Simulation summary

## trigonal hafnium tantalum carbide (Hf2TaC3) (P-3m1)
DFT-PBEsol results
volume per atom: 11.7 Å³/atom

## rhombohedral mercury zinc selenide (HgZnSe2) (R3m)
PET-OMat-S (machine-learned potential) results
volume per atom: 27.1 Å³/atom

## tetragonal lead hafnium titanium oxide (Pb2HfTiO6) (P4mm), at 10 GPa
PW91 results
volume per atom: 12.8 Å³/atom

## rocksalt KCl
DFT-PBEsol results
volume per atom: 30.7 Å³/atom
measured: volume 31.15 Å³/atom (diffraction)

## tetragonal Ta-Mo-W-Co compound Ta4MoWCo2 (P4/mmm)
CHGNet 0.3.0 (machine-learned potential) results
volume per atom: 15.9 Å³/atom

## tetragonal LaAgOS (I-4m2)
DFT-PBE results
volume per atom: 20.6 Å³/atom
measured: LaAgOS (P4/nmm): volume 18.74 Å³/atom (diffraction)

## D022 VNi3
DFT (LDA) results
volume per atom: 10.4 Å³/atom
measured: volume 11.31 Å³/atom (diffraction)

## monoclinic SnSiO4 (C2)
MACE-MPA-0 (machine-learned potential) results
volume per atom: 19.6 Å³/atom

## VW2N3 (R32)
DFT-PBE results
volume per atom: 9.8 Å³/atom

## rhombohedral indium scandium aluminum nitride (In2ScAlN4) (R3m)
DFT-PBEsol results
volume per atom: 11.2 Å³/atom

## GeSn2N4 (P21/m), +2% uniaxial strain along [001]
DFT-PBEsol results
volume per atom: 15.2 Å³/atom

## trigonal CaSc2Si2O8 (P-3c1)
rigid-ion Morse (force field) results
volume per atom: 14.7 Å³/atom

## orthorhombic Na2GeO3 (Cmc2_1)
DFT-r2SCAN results
volume per atom: 13.7 Å³/atom
measured: volume 13.83 Å³/atom (diffraction)

## hexagonal Mg2SbI (P-6m2), at 0.5 GPa
PBEsol+SOC results
volume per atom: 27.7 Å³/atom

## hexagonal molybdenum chromium aluminum carbide (MoCrAlC) (P6_3mc)
DFT-PBEsol results
volume per atom: 12.0 Å³/atom

## monoclinic NdFe3B4O12 (C2)
PBE+U results
volume per atom: 10.4 Å³/atom
measured: NdFe3B4O12 (R32): volume 10.07 Å³/atom (diffraction)

## hexagonal tungsten silicide (WSi2) (P6/mmm)
DFT-PBE results
volume per atom: 14.1 Å³/atom
measured: WSi2 (I4/mmm): volume 13.48 Å³/atom (diffraction)

## hexagonal WSTe (P6_3mc)
PBE+D3(BJ) results
volume per atom: 20.4 Å³/atom

## CoNiSe2 (P-3m1)
MACE-MPA-0 (machine-learned potential) results
volume per atom: 15.4 Å³/atom

## Ga5As2Sb3 (R3m), -2% biaxial strain in the (0001) plane
SevenNet-l3i5+D3(BJ) (machine-learned potential) results
volume per atom: 25.2 Å³/atom

## tetragonal lithium strontium tantalum oxide (Li2SrTa2O7) (I4/mmm)
DFT-PBEsol results
volume per atom: 11.8 Å³/atom
measured: volume 11.83 Å³/atom (diffraction)

## rhombohedral iridium cobalt nickel silicide (IrCo2NiSi8) (R3m)
SevenNet-l3i5 (machine-learned potential) results
volume per atom: 13.6 Å³/atom

## IrPdSi2 (Pmn21)
SevenNet-0 (machine-learned potential) results
remark: doubtful: it relaxed to a cell whose proportions differ from the given one's by over 8%
volume per atom: 14.7 Å³/atom

## monoclinic Sn4S5Se3 (Cm), Cm order with 46% unlike pairs
PBE+D3(BJ) results
volume per atom: 23.6 Å³/atom

## rhombohedral Ga4As3Sb (R3m), -1.6% biaxial strain in the (0001) plane
DFT-PBEsol results
volume per atom: 23.6 Å³/atom

## rhombohedral MgZnGe2O6 (R3), -2.4% uniaxial strain along [11-20]
MACE-MPA-0 (machine-learned potential) results
volume per atom: 10.1 Å³/atom

## tetragonal lead bismuth niobium oxide (Pb2BiNbO6) (P4/mmm)
MACE-MPA-0 (machine-learned potential) results
volume per atom: 15.7 Å³/atom

## L12 La3In (Pm-3m), +1% biaxial strain in the (110) plane
DFT-r2SCAN results
volume per atom: 33.1 Å³/atom
measured: unstrained La3In (Pm-3m): volume 32.88 Å³/atom (diffraction)

## rhombohedral GeSi13 (R3m)
DFT-PBE results
volume per atom: 20.6 Å³/atom

## orthorhombic magnesium zinc oxide (MgZnO2) (Pmmn)
DFT (LDA) results
volume per atom: 9.4 Å³/atom

## hexagonal Ti3SeS2 (P-6m2), +1% uniaxial strain along [0001]
PET-OMat-S (machine-learned potential) results
volume per atom: 15.8 Å³/atom

## LaYAl2O6 (I-42m)
PET-MAD-S 1.6 (machine-learned potential) results
volume per atom: 10.5 Å³/atom